Calculated properties

CuBiW₂O₈ [P1, triclinic], under biaxial strain of +1% in the (001) plane; DD-r²SCANH; computed Eg^dir: 2.580 eV; vs measured: unstrained CuBiW2O8 (P1): smallest direct gap = 1.91 eV (powder, UV-visible absorption)